- La3Y3TaNbO14 in P1, triclinic, -1.6% biaxial strain in the (001) plane: DFT (PBEsol) directionally averaged hole effective mass (harmonic mean) 1.784 m₀, energy relative to the unstrained structure 6.228 meV per atom, direction-averaged in-plane stress σip (positive for tension) -4.429 GPa
- awaruite (Ni3Fe): PW91 electronic density of states near the Fermi level (within about 0.2 eV) 0.760 states/eV per atom, DOS spin polarization near EF -59.04 %, maximum spin magnetic moment on a single atom 2.869 μ_B; vs lab value: ordered moment 2.97 μB (Cu3Au type (L1_2), for Fe, 298 K, neutron diffraction and magnetization)
- CuPt-ordered GaP0.5As0.5 in R3m, rhombohedral, +1% biaxial strain in the (0001) plane: GFN1-xTB (tight binding) lowest Γ-point phonon frequency excluding acoustic modes (imaginary reported as negative) 59.17 cm⁻¹
- cinnabar (HgS) in P3221, -2.25% biaxial strain in the (10-10) plane: PBEsol+D3(BJ) calculated smallest direct gap 0.662 eV; vs lab value: unstrained HgS (P3221): band gap 2.0 eV
- NaLiC2 in Imm2: DFT (PBE) lowest Γ-point phonon frequency excluding acoustic modes (imaginary reported as negative) 169.6 cm⁻¹
- MoReS4 in P-6m2: rev-vdW-DF2 V/N 17.7 A^3/atom
- LiZrC4 in P-1, triclinic: DFT (PBEsol) DOS at the Fermi level 0.163 states/eV per atom
- ReSnS2Te2 in Imm2, orthorhombic, -0.5% biaxial strain in the (100) plane: r2SCAN meta-GGA lattice parameter a 6.931 angstrom, b 8.446 angstrom, lattice constant c 11.38 angstrom, density ρ 6.225 g/cc, mean NN distance 2.534 angstrom, shortest Te nearest-neighbour distance 2.744 angstrom
- Cu2PbPAs in P4mm, tetragonal: r2SCAN+D3(BJ) electronic density of states near the Fermi level (within about 0.2 eV) 0.333 states/eV per atom
- alpha-PbO2 in Pbcn, orthorhombic, -1% biaxial strain in the (100) plane: PET-OMAD-S+D3(BJ) (machine-learned potential) (remark: without LO-TO splitting) maximum zone-center phonon frequency (no LO-TO splitting) 604 cm⁻¹; vs lab value: unstrained PbO2 (P42/mnm): highest zone-centre phonon 653 cm⁻¹ (Raman)
- In3BP4 in P-43m, cubic, at 1.5 GPa: DFT (PBEsol) average electron effective mass 0.28 m₀
- Au5Sb in R32, rhombohedral, -0.8% biaxial strain in the (0001) plane: DFT (PBEsol) calculated Eg 0.00 eV
- ordered AlP0.5Sb0.5 in R3m, rhombohedral: RPBE V/N 25.8 A^3/atom
- Ge2In2O5 in P-3m1, trigonal: rSCAN (remark: doubtful: it includes the strain energy of another functional's geometry) ΔHf -1.12 eV/atom
- ordered In0.5Al0.5As0.5Sb0.5 in Pmm2, orthorhombic, +1.2% uniaxial strain along [001]: HSE06 hybrid DFT calculated Eg 0.70 eV
- GeSi5C5Sn in R3, rhombohedral, -2% biaxial strain in the (0001) plane: PET-OMAD-S (machine-learned potential) energy relative to the unstrained structure 14.07 meV per atom, direction-averaged in-plane stress σip (positive for tension) -9.375 GPa